DFT results

r2SCAN run on Ca₄Au₄BiSb₃ (#215) (remark: without LO-TO splitting) finished: highest zone-center phonon frequency = 204 cm⁻¹
PBEsol run on Cu₂ZnIn₂Se₄S (#8) (remark: without LO-TO splitting) finished: highest zone-center phonon frequency = 313 cm⁻¹
BKS (force field) run on pyrite-type silicon dioxide (#205), external pressure of 1.5 GPa (remark: without LO-TO splitting) finished: highest zone-center phonon frequency = 1110 cm⁻¹ [experiment: SiO2 (P42/mnm) at ambient pressure: highest zone-centre phonon 966.2 cm⁻¹ (Raman)]
PBEsol run on In5P2AsBi2 (R3m), on the lattice of In5P2AsSb2 (remark: without LO-TO splitting) finished: highest zone-center phonon frequency = 319 cm⁻¹
HSE06+D3 run on RuO₄ (ruthenium(VIII) oxide) (#15), external pressure of 1.5 GPa (remark: without LO-TO splitting) finished: highest zone-center phonon frequency = 1040 cm⁻¹
HSEsol run on NiPtPb2 (P-3m1) (remark: without LO-TO splitting) finished: highest zone-center phonon frequency = 220 cm⁻¹
PBEsol run on InGaAl₂N₃P (#6) (remark: without LO-TO splitting) finished: highest zone-center phonon frequency = 601 cm⁻¹
r2SCAN+D3(BJ) run on Ti₂SnS₃Se₃ (#156) (remark: without LO-TO splitting) finished: highest zone-center phonon frequency = 376 cm⁻¹
LDA run on BiO₂ (bismuth tetroxide) (#15), uniaxial strain ε = -2.4% along [100] (remark: without LO-TO splitting) finished: highest zone-center phonon frequency = 651 cm⁻¹
PBEsol run on Ga₃BP₄ (#160) (remark: without LO-TO splitting) finished: highest zone-center phonon frequency = 717 cm⁻¹
r2SCAN+D3(BJ)-ATM run on AgRhS2 (P-3m1) (remark: without LO-TO splitting) finished: highest zone-center phonon frequency = 312 cm⁻¹
PET-OMat-S (machine-learned potential) run on La2GaCoO6 (R-3) (remark: without LO-TO splitting) finished: highest zone-center phonon frequency = 675 cm⁻¹
r2SCAN run on CsMgAgS₂ (#67) (remark: without LO-TO splitting) finished: highest zone-center phonon frequency = 388 cm⁻¹
r2SCAN run on MoWSi2C4 (P3m1) (remark: without LO-TO splitting) finished: highest zone-center phonon frequency = 819 cm⁻¹
PET-OMAD-S (machine-learned potential) run on In₄AlGaP₄Sb₂ (#1) (remark: without LO-TO splitting) finished: highest zone-center phonon frequency = 406 cm⁻¹
GFN1-xTB (tight binding) run on B₃AlP₃As (#38), external pressure of 4.5 GPa (remark: without LO-TO splitting) finished: highest zone-center phonon frequency = 725 cm⁻¹